Calculated properties

With PBEsol, we obtain for B1 silver chloride (-3% biaxial strain in the (110) plane) a cell volume per atom of 19.9 A^3/atom. In the lab, unstrained AgCl (Fm-3m) shows a volume of 21.33 Å³/atom (diffraction).
With PBEsol, we obtain for Ni₂GeSi (space group P2₁, #4) (-1.2% biaxial strain in the (001) plane) a longest Si bond length in the first coordination shell of 2.923 Å and a relative change in the (001) interplanar spacing of 1.949 %.
Calculations on HfZr3O8 (space group Pm) (-1.2% biaxial strain in the (001) plane) with revTPSS yield a computed minimum direct energy gap of 4.522 eV.
With r²SCAN, we obtain for Zn3InCrO6 (space group R3m) a maximum local spin moment of 2.920 μB.
With PET-OMAD-S (machine-learned potential), we obtain for AuCuSn₂ (space group P3̄m1, #164) (+0.75% uniaxial strain along [1-100]) a cell volume per atom of 20.3 A^3/atom.
With PBEsol, we obtain for HgZn₃S₃Te (space group Cm, #8) (-0.75% uniaxial strain along [001]) a lattice parameter a of 14.92 Å, a b of 3.968 Å, a c-axis lattice parameter of 6.839 Å, a D_calc of 5.714 g/cm^3, a mean NN distance of 2.403 Å and a min. S–1NN distance of 2.349 Å.
With HSE06@PBE, we obtain for CdZn3Se4 (space group Pmm2) a computed electronic band gap of 1.77 eV. In experiments on CdZn3Se4 (alloy, F-43m), the band gap is 2.46 eV (film, 15 K, photoluminescence).
Calculations on Ga₂AlAs₂Sb (space group P3m1, #156) (+0.5% uniaxial strain along [11-20]) with PET-OMat-S (machine-learned potential) yield a cell volume per atom of 25.8 A^3/atom.
With r²SCAN+rVV10, we obtain for WMo₃S₈ (space group Pmm2, #25) (remark: doubtful) a CBM effective mass of 0.70 m_0.
With PET-OMAD-S (machine-learned potential), we obtain for Zn5S4Se (space group R3m) (-2.25% uniaxial strain along [11-20]) a cell volume per atom of 19.6 A^3/atom.
With PBE, we obtain for HfZrO₄ (HZO) (space group Pmmn, #59) (-0.8% uniaxial strain along [001]) a lattice parameter a of 3.608 Å, a b of 3.608 Å, a c-axis lattice parameter of 10.43 Å, a D_calc of 8.165 g/cm^3, a mean NN distance of 2.075 Å and a min. Zr–1NN distance of 2.079 Å.
Calculations on Mg₃Sb₂ (magnesium antimonide) (space group P3̄m1, #164) (-2.25% biaxial strain in the (0001) plane) with MACE-MPA-0+D3(BJ) (machine-learned potential) yield a minimum optical phonon frequency ω_min at the Γ point (imaginary modes negative) of 73.80 cm-1.
Calculations on a 2D sheet of MoReS₄ (+1.5% biaxial strain in its plane) with MS2 yield a computed electronic band gap of 0.00 eV.
Calculations on WSnS₄ (space group P3m1, #156) with rev-vdW-DF2 yield a cell volume per atom of 20.5 A^3/atom.
Calculations on TiTaTe₄ (space group P3̄m1, #164) (-4.5% uniaxial strain along [11-20]) with rev-vdW-DF2 yield a cell volume per atom of 26.1 A^3/atom.
Calculations on full-Heusler Co₂FeAl with PBE yield a magnetic moment per atom of 1.23 Bohr magnetons per atom. In the lab, it shows a saturation moment per atom of 1.323 μB (L2_1 Heusler, partly disordered, SQUID magnetometry).